Simulation summary

With HSE, we obtain for a neutral P-on-In antisite (next to 1 As, 2 P and 1 Sb) in orthorhombic ordered InP0.5As0.25Sb0.25 [Pmm2] (32-atom cell) a calculated largest Eg near the Fermi energy of 0.570 eV and a calculated energy gap between occupied and unoccupied states of 0.570 eV.
Calculations on a Si dopant on a Ga site in trigonal ordered CuGa0.5Al0.5O2 [P-3m1] (1 in 4) with GGA-PBEsol yield a calculated largest Eg near the Fermi energy of 1.081 eV and a calculated energy gap between occupied and unoccupied states of 0.000 eV. Measurements on undoped CuGa0.5Al0.5O2 (alloy, R-3m) find a band gap of 2.84 eV (optical absorption).
Calculations on orthorhombic KLaO6Ti2 [Amm2] with HSE yield a calculated largest Eg near the Fermi energy of 3.392 eV and a calculated energy gap between occupied and unoccupied states of 3.392 eV.
Calculations on a Ni dopant on a Zn site in rhombohedral ordered Mg0.5Zn0.5O [R3m] (1 in 7) with HSE03 (remark: doubtful) yield a calculated largest Eg near the Fermi energy of 2.618 eV. In the lab, Mg0.5Zn0.5O (alloy, P63mc) shows a band gap of 4.5 eV (film).
With GGA-PBEsol, we obtain for an As dopant on a S site in a sheet of GeS (1 in 16) a calculated largest Eg near the Fermi energy of 1.051 eV and a calculated energy gap between occupied and unoccupied states of 0.000 eV.
Calculations on a two-dimensional (2D) nanosheet of As2Te3 with HSE yield a calculated largest Eg near the Fermi energy of 0.954 eV and a calculated energy gap between occupied and unoccupied states of 0.954 eV.
Calculations on ferroelectric LiO3Ta [R3c] with r²SCAN yield a calculated largest Eg near the Fermi energy of 4.242 eV and a calculated energy gap between occupied and unoccupied states of 4.242 eV. When LiO3Ta (R3c) is measured, the optical gap is 4.7 eV (near-stoichiometric ferroelectric LiO3Ta, UV-visible-NIR absorption).
With HSE06@PBE, we obtain for a neutral Ga vacancy in orthorhombic BrGaS [Pmmn] (24-atom cell) a calculated largest Eg near the Fermi energy of 1.050 eV, a calculated energy gap between occupied and unoccupied states of 0.756 eV, a total magnetic moment per cell of 0.994 μB and a maximum local spin moment of 0.178 μB.
With GGA-PBEsol, we obtain for In substituting for Ge in rutile GeO2 [P42/mnm] (25% In) (remark: doubtful) a calculated largest Eg near the Fermi energy of 1.381 eV. Experimentally, undoped GeO2 (rutile, P42/mnm) has a band gap of 4.6 eV (single crystal, spectroscopic ellipsometry).
With WC, we obtain for a F dopant on an O site in α-quartz O2Si (1 in 18) a calculated largest Eg near the Fermi energy of 3.086 eV and a calculated energy gap between occupied and unoccupied states of 0.000 eV. Measurements on undoped O2Si (quartz, P3121) find a band gap of 9.0 eV (approximate).
Calculations on wurtzite BN with HSE yield a calculated largest Eg near the Fermi energy of 6.524 eV and a calculated energy gap between occupied and unoccupied states of 6.524 eV. As measured, BN (phase not stated) has a band gap of 6.4 eV (300 K, indirect).
Calculations on a neutral Sn-on-Si antisite in tetragonal ordered MgSn0.5Si0.5N2 [I-4] (32-atom cell) with GGA-PBE yield a calculated largest Eg near the Fermi energy of 2.195 eV and a calculated energy gap between occupied and unoccupied states of 2.195 eV.
Calculations on cubic TeZn with HSE yield a calculated largest Eg near the Fermi energy of 2.052 eV and a calculated energy gap between occupied and unoccupied states of 2.052 eV. As measured, it has a band gap of 2.26 eV (bulk).
Calculations on a Te dopant on a Se site (site 4 of 5) in monoclinic Cd6SSe5 [Cm] (1 in 15) with HSE yield a calculated largest Eg near the Fermi energy of 1.561 eV and a calculated energy gap between occupied and unoccupied states of 1.561 eV.
With PBE+D3(BJ), we obtain for P substituting for S in ZnS [R3m] (under -1% of biaxial strain in the (111) plane, 1 in 16) a calculated largest Eg near the Fermi energy of 2.082 eV and a calculated energy gap between occupied and unoccupied states of 0.000 eV. In the lab, undoped ZnS (β (cubic)) shows a band gap of 3.6 eV (direct).
With optB88-vdW, we obtain for a P dopant on a Se site in trigonal S5SeSn2Zr [P3m1] (1 in 4) (remark: doubtful: the moment doesn't fit the electron count, so bands are partly filled on this k-mesh) a calculated largest Eg near the Fermi energy of 0.342 eV and a calculated energy gap between occupied and unoccupied states of 0.000 eV.